Crystal; Space group; Functional; Result
GdSeI; No. 59; an estimate of Ce³⁺'s light (PBEsol ΔSCF and a learned potential's force constants); "estimated Ce³⁺ Stokes shift 0.26 eV; estimated bandwidth of each component of the Ce³⁺ emission doublet at room temperature 197 meV"
Ag16Cd7RuSi8O32; P1; DFT (r2SCAN); "shear elastic modulus 12 GPa; E-modulus 35 GPa"